compound & symmetry & method & volume [Å³/atom] & measured \\
\hline
ZnThGe & P6_3/mmc, No. 194 & DFT (r2SCAN) & 21.6 & - \\
Na16In2S7 & P4/mmm & r2SCAN+rVV10 & 23.3 & - \\
TiMgSb2O6 & R3m, No. 160 & DFT (r2SCAN) & 13.3 & - \\
MoNbSc2C4 & R-3m, No. 166 & DFT (r2SCAN) & 11.4 & - \\
AlGaP2 & R3m, No. 160 & DFT (r2SCAN) & 20.4 & - \\
CaTl4O3 & R-3m, No. 166 & hybrid DFT (HSE06) & 21.7 & - \\
YRh3B2 & P6/mmm & DFT (r2SCAN) & 13.1 & - \\
η-Ti3N2 & - & DFT (r2SCAN) & 11.2 & - \\
InPbBr3 & R-3, No. 148 & DFT (r2SCAN) & 39.0 & - \\
GaLi6As3 & R-3c, No. 167 & r2SCAN+D4 & 18.1 & - \\
NiAs-type ScTe & P63/mmc & r2SCAN+rVV10 & 25.3 & - \\
CuKS & P2_1/m, No. 11 & hybrid DFT (HSE06) & 32.2 & - \\
SrGeP2S6 & P21 & r2SCAN+rVV10 & 23.0 & - \\
argentic oxide & P4/mbm, No. 127 & DFT (r2SCAN) & 13.7 & AgO (C2/c): volume 13.31 Å³/atom (diffraction) \\
Bi4Ba3KO12 & Im-3m, No. 229 & DFT (r2SCAN) & 16.2 & - \\
LaB3O6 & C2/c & r2SCAN+rVV10 & 10.4 & volume 10.60 Å³/atom (diffraction) \\
CaCu4As2 & R-3m & DFT (r2SCAN) & 15.8 & - \\
Nb2Sb3S5 & P-6m2, No. 187 & vdW-DF-cx & 21.4 & - \\
Pb3ZnAg2Ca3 & P-6m2, No. 187 & DFT (PBEsol) & 24.8 & - \\
InCu2Y2 & P4/mbm, No. 127 & DFT (PBE) & 21.4 & - \\
TlBrO3 & R3m, No. 160 & DFT (r2SCAN) & 17.8 & - \\
RhLiSeS & P3m1, No. 156 & DFT (r2SCAN) & 16.9 & - \\
La3Po4 & I-43d, No. 220 & DFT (r2SCAN) & 35.3 & - \\
Ti2RhSb3 & P-4m2 & DFT (r2SCAN) & 19.9 & - \\
cadmium tellurate & P2/c, No. 13 & hybrid DFT (HSE06) & 12.8 & - \\
Sr2ZrC4N8 & Pmna, No. 53 & DFT (r2SCAN) & 16.5 & - \\
ThNb2Ge2C & P4/mmm & r2SCAN+rVV10 & 17.7 & - \\
PdLaSb2 & P4/nmm, No. 129 & r2SCAN+rVV10 & 25.6 & - \\
InAg4La & F-43m, No. 216 & DFT (PBE) & 21.7 & - \\
InRhRuTi & P4/mmm, No. 123 & DFT (r2SCAN) & 15.4 & - \\
VCu2LiS4 & Fmm2, No. 42 & DFT (r2SCAN) & 20.1 & - \\
olivine-type sodium tetrachlorozincate & - & r2SCAN+rVV10 & 24.3 & - \\